Computed values

According to HSE, Zn2OSe (P3m1, #156) (at 1 GPa) (remark: without LO-TO splitting) has a highest zone-center phonon of 485 cm-1.
According to PET-MAD-S 1.6+D3(BJ) (machine-learned potential), Mg2CdHg4S7 (R3m) (+1% biaxial strain in the (0001) plane) has a volume of 25 Å³/atom.
According to GGA-PBEsol, NbHfTaC3 (Imm2) (on the lattice of VHfTaC3) has an electron-phonon coupling constant λ of 0.511 and an electrons' mean free path at 300 K of 7.433 nm.
According to r²SCAN+SOC, Ga4PBi2Sb (R3m, #160) has a density of states within about 0.2 eV of the Fermi level of 0.057 states/eV per atom.
At the GGA-PBEsol level, Au5Ag (P4/mmm, #123) (in the Au5Cu lattice) shows a density of states within about 0.2 eV of the Fermi level of 0.264 states/eV per atom.
According to HSE, LiZnSbO4 (I-4) has a theoretical band gap of 3.9 eV.
At the r²SCAN+SOC level, TiVCo2Sb2 (P-4m2, #115) shows a density of states within about 0.2 eV of the Fermi level of 0.428 states/eV per atom, a largest spin moment on one atom of 1.626 μB and a largest orbital moment on one atom, in size of 0.027 μB.
According to v2-sregTM, Al6PAs2Sb3 (P3m1, #156) has a hole mass (harmonic mean over directions) of 0.289 m_e.
According to r²SCAN, ZnTl2SnAs4 (I-42m, #121) (in the ZnIn2SnAs4 lattice) has a lowest optical phonon at the zone centre (negative if imaginary) of 38.47 cm⁻¹.
At the DFT-LDA level, InS (indium monosulfide) (R-3m, #166) ([11-20]–[0001] shear strain: +4.5%) shows an energy relative to the unstrained cell of 2.080 meV/atom and a shear stress of 0.578 GPa.
According to DFT-LDA, ZnPt2In (Pmm2, #25) has a formation energy of -0.4 eV/atom.
According to r²SCAN, pyrite-type magnesium ditelluride (Pa-3, #205) has a bulk modulus of 42 GPa.
At the TPSS level, AlCu (Cmcm, #63) shows a volume of 13 Å³/atom. When AlCu (C2/m) is measured, the volume is 14.03 Å³/atom (diffraction).
According to GGA-PBEsol, CaY2Pt3 (P4/mmm, #123) has a bulk modulus of 97 GPa.
At the TPSS level, Sr2AuSb (P4/mmm, #123) shows a density of states within about 0.2 eV of the Fermi level of 0.308 states/eV per atom, a mean Fermi velocity of 6.366 10⁵ m/s and an energy relative to the Fm-3m structure of 80.32 meV/atom.
At the HSE level, CdZn2In2O6 (R3m, #160) ((11-20) biaxial strain, ε = -3%) (remark: doubtful: two programs disagree under PBEsol) shows an energy relative to the unstrained cell of 13.50 meV/atom.